DFT results

formula, symmetry, system, measured, theory, remark, result
Sr7Pa4MoF44, P1, -, -, r²SCAN, the magnetic order is undecided, magnetic moment 0.04 μB per atom
Er2CoGe6, Cmce, -, -, r2SCAN+rVV10, -, compression modulus 106 GPa
pyrophanite (MnTiO3), R-3, -, -, r2SCAN+U, -, O2 release energy 8.41 eV per molecule; first-stage gravimetric O2 release capacity 10.6 %
CuHg2BSe4, I-4, neutral Se vacancy, -, r2SCAN+rVV10, -, net magnetic moment of the vacancy supercell relative to the pristine supercell 0.00 μB
TaW5(110), Cmmm, -, -, r²SCAN, -, surface energy 3.79 J m⁻²
NiSeO4, Cmcm, -, volume 11.58 Å³/atom (diffraction), r2SCAN+U, -, mean atomic volume 11.7 Å3/atom
HoGaGe, P63/mmc, -, -, r²SCAN, -, mean atomic volume 20.1 Å3/atom
Cu2ZrTe3, C2/m, -, -, r²SCAN, -, mean atomic volume 25.4 Å3/atom
Re2FeSi, Imm2, -, -, r²SCAN, -, G 139 GPa; elastic modulus 360 GPa
Sr2Pt3O8, C2/m, -, -, r²SCAN, -, mean atomic volume 14.1 Å3/atom
ZrAu3(001), Pmmn, -, -, r²SCAN, -, work function 4.56 eV
NaBa16Ag7Sc8O32, I4/mmm, -, -, r²SCAN, -, magnetic moment 0.00 μB per atom
KNa3Ga4Te6, C2/m, -, -, r2SCAN+rVV10, -, magnetic moment 0.00 μB per atom
Ti8NH2, P-3m1, -, -, r²SCAN, -, elongation of the equilibrium morphology 1.04; flatness of the Wulff construction 1; relative area of the most exposed facet family in the Wulff construction 25 %; surface energy weighted by Wulff facet area fractions 1.87 J m⁻²; E_f of a 5 nm nanoparticle -0.306 eV/atom; sphericity of the Wulff shape 0.96
ThFe5(11-22), P6/mmm, -, -, r²SCAN, -, work function 3.66 eV
Sr2MgGe2O7, P-421m, (102) surface, -, r²SCAN, -, surface energy 1.07 J m⁻²
BaSb2, P21/m, -, -, r2SCAN+rVV10, -, compression modulus 34 GPa
HfZr3CN3, Pm-3m, (100) surface, -, r²SCAN, -, ΔE_ads of undissociated CH4 at the r²SCAN level -0.11 eV
CaRu2B2, I4/mmm, N in an interstitial position, -, r²SCAN, -, interstitial nitrogen binding energy 1.19 eV; lattice volume expansion due to a single nitrogen interstitial 0.8 Å³; change in total cell magnetisation on addition of one nitrogen atom 0.00 μB
eitelite Na2Mg(CO3)2, -, -, -, DD-RSH-CAM, -, computed band gap energy Eg from DD-RSH-CAM 10.04 eV
Ni7O8, Fm-3m, -, -, r2SCAN+U+rVV10, -, E_f -1.16 eV/atom
ordered W0.875Mo0.125(01-11), R-3m, -, -, GGA-PBEsol, -, surface energy 3.87 J m⁻²
CdInSbTe, R3m, (11-20) surface, -, r2SCAN+rVV10, -, surface energy 0.47 J m⁻²
BiTeI, P3m1, -, "optical gap 0.45 eV (295 K, indirect edge, includes energy of participating phonon, absorption edge)", HSE06+D3, -, computed band gap 1.56 eV